[r²SCAN] TiS (space group P63/mmc): volume = 15 Å3/atom [observed: volume = 15.18 Å³/atom (diffraction)]